With r2SCAN+rVV10, we obtain for ordered Mg0.2Zn0.8S (Cmc21) an aa component of the lattice thermal conductivity tensor at 300 K (BTE with r2SCAN force constants) of 14.32 W/mK, a lattice thermal cond. κ_latt ∥ b (T = 300 K, r2SCAN, Boltzmann eq.) of 17.32 W/mK, a κ_L along c at 300 K (r2SCAN-BTE) of 18.88 W/mK, a Λ at κ_cum/κ_L = 0.5 (r2SCAN phonon BTE, 300 K) of 283.5 nm, an isotope-pure κ_ph at T = 300 K, averaged over directions (BTE, r2SCAN) of 17.45 W/mK and a fractional four-phonon contribution to the inverse lifetime of heat-carrying phonons at 300 K from Boltzmann transport theory at the r2SCAN level of 13.5 %.
When PrVO4 (I41/amd) is measured, the density is 4820 kg/m³. Calculations on PrVO4 (P21/c) with r2SCAN+U yield a mass per unit volume of 5.20 g/cm3 and an E_hull (compound itself excluded from the hull) of 23 meV per atom.
Calculations on the (011) facet of ScPtAl intermetallic (Cmcm) with r2SCAN+rVV10 yield a surface energy of 1.79 J/m².
Calculations on the nickel gallium telluride Ni5Ga2Te2 (P-3m1) with r2SCAN meta-GGA (remark: the magnetic order is undecided) yield a total magnetic moment per atom of 0.06 Bohr magnetons per atom.
Calculations on Ba3LaZr2Ti2N8 (P4mm) with r2SCAN+rVV10 yield a total magnetic moment per atom of 0.00 Bohr magnetons per atom.
With r2SCAN+rVV10, we obtain for the (0001) surface of brucite Mg(OH)2 (P-3m1) a surface energy of 0.30 J/m².
With r2SCAN meta-GGA, we obtain for the rubidium iridium niobium oxide RbIrNbO6 (P2) a calculated bandgap energy of 0.59 eV.
With HSE06 hybrid DFT, we obtain for GaInAuCuTe4 (I-4) a calculated direct band gap of 0.70 eV and a mass per unit volume of 6.56 g/cm3.
Calculations on the (10-1) surface of Ag3Cu5O4 (C2/m) with r2SCAN+U yield a surface energy of 0.48 J/m².
Calculations on Ti2Nb intermetallic (P-3m1) with r2SCAN+rVV10 yield an enthalpy of formation of 0.07 eV per atom.
Calculations on LiZnNbO4 (Imma) with r2SCANh yield a calculated bandgap energy of 3.17 eV.
With phonons alone in r2SCAN, at 300 K, we obtain for NiRh3Be16Al4 intermetallic (P-43m) a mean free path of conduction electrons at 300 K with the r2SCAN meta-GGA of 7.3 nm.
Calculations on Al2GeSiAs2 (P3m1) with r2SCAN meta-GGA yield a mean atomic volume of 22.4 A^3/atom.
Calculations on the (131) facet of lithium vanadium oxide Li2VO3 (C2/m) with r2SCAN meta-GGA yield a surface energy of 0.74 J/m².
Calculations on Ru3Ti3AsP2(100) (Pnma) with r2SCAN+rVV10 yield a surface energy of 2.29 J/m².
Calculations on the barium palladium arsenide Ba4PdAs2 (I-42d) (temperature: 600, bands: hse06, doping: 19) with r2SCAN's bands fitted to HSE06's (with spin-orbit coupling) yield a bandgap of the input band structure (HSE06 with spin-orbit coupling, negative if the bands overlap) of 0.93 eV.
Calculations on MnFeCo2 intermetallic (Fm-3m) with r2SCAN meta-GGA yield a compression modulus of 203 GPa.
Calculations on the barium terbium sulfide BaTb2S4 (Pnma) with HSE06 hybrid DFT (remark: 4f levels left out) yield a calculated bandgap energy of 2.57 eV.
Calculations on ordered Hg0.5Zn0.5SiAs2 (I-4) (gap: own, wavelength: 1064, thickness: 500) with r2SCAN with independent particles and HSEsol's gap yield a polarization anisotropy of the absorption onset of 0.05 eV, an α(1064 nm) of 0.00 per μm, a photovoltaic efficiency limit for an absorber thickness of 500 nm of 27.5 % and an electronic contribution to the relative permittivity at the independent-particle level of 11.80.
Experiment gives Tc2Sc (P63/mmc) a superconducting temperature of 10.9 K. With anisotropic Eliashberg theory in PBEsol, we obtain for C14 Laves phase Tc2Sc a superconducting critical temperature T_c (anisotropic Migdal–Eliashberg) of 19.7 K.
Calculations on the (111) facet of lithium tin sulfide Li2SnS3 (C2/m) with r2SCAN+rVV10 yield a surface energy of 0.61 J/m².
Calculations on TaNaSi2N4 (P63/mmc) with r2SCAN meta-GGA yield a calculated bandgap energy of 0.00 eV.
Calculations on vanadium dioxyfluoride (VO2F) (Pmma) with r2SCAN+U yield a mean atomic volume of 14.6 A^3/atom.
Calculations on the (210) facet of lithium barium oxide LiBaO (P4/nmm) with r2SCAN meta-GGA yield a surface energy of 0.45 J/m².
Calculations on Y2RhAg (Fm-3m) (wavelength: 633, thickness: 10) with DFT (PBEsol) yield a volume-normalized absorption cross-section of a small spherical particle in water, averaged over λ = 400–700 nm of 21.7 μm² per μm³, a volume-normalized absorption cross-section of a small spherical particle in water, averaged over λ = 700–1350 nm of 9.6 μm² per μm³ and a mean imaginary relative permittivity ε″ due to interband transitions in the 800–2500 nm range of 18.5.
Calculations on the sodium hafnium aluminum carbide NaHf4Al4C7 (P-3m1) with r2SCAN meta-GGA yield a total magnetic moment per atom of 0.00 Bohr magnetons per atom.
Calculations on Al3CuO2N2 (P-3m1) with r2SCAN+rVV10 yield a total magnetic moment per atom of 0.00 Bohr magnetons per atom.
Calculations on the beryllium tungsten nitride Be3WN4 (Pmn21) with HSE06 hybrid DFT yield an enthalpy of formation of -0.85 eV per atom.
With r2SCAN meta-GGA, we obtain for the scandium zirconium niobium nitride Sc7ZrNb2N10 (R-3m) (spin-orbit: if heavy) a minimum over directions of the phonon-limited resistivity ρ at 300 K (r2SCAN, with SOC correction if any) of 37.12 μΩ·cm, a ρ_max/ρ_min over directions (r2SCAN, SOC-corrected where applicable) of 11.19, a phonon-limited resistivity at 77 K from the Ziman formula (r2SCAN, including any spin-orbit correction) of 2.73 μΩ·cm, a temperature coefficient of the phonon-limited resistivity at 300 K (r2SCAN, with any spin-orbit correction) of 0.481 % per K, a Drude relaxation time at 300 K (r2SCAN, with any spin-orbit correction) of 14.7 fs and a Drude plasma frequency from r2SCAN, SOC-corrected where applicable of 2.50 eV.
Calculations on InWO4 (Pnma) (element: O) with r2SCAN, initial state alone yield a mean O 1s core-electron binding energy (CEBE) neglecting final-state effects of 527.78 eV and an initial-state ΔE_B of O 1s (max − min over sites) of 0.18 eV.
With PBEsol, with HSE06's band energies, we obtain for the silver scandium oxide AgScO2 (P63/mmc) (carriers: electrons) an electron mobility along the highest-mobility axis (full matrix elements) of 150 cm²/Vs, an ab-plane electron mobility μ_e for tetragonal, trigonal or hexagonal symmetry of 51 cm²/Vs, an electron mobility μ_e in the [001] direction of 150 cm²/Vs, a weighted electron mobility μ(m*_DOS/m_e)^(3/2) of 58 cm²/Vs, an electron momentum relaxation time of 30 fs and an n-type Seebeck coefficient magnitude predicted by that model for 10¹⁸ carriers/cm³ of 400 μV/K.
Calculations on Rb4B6Sb11 (F23) with HSE06 hybrid DFT yield a total magnetic moment per atom of 0.00 Bohr magnetons per atom.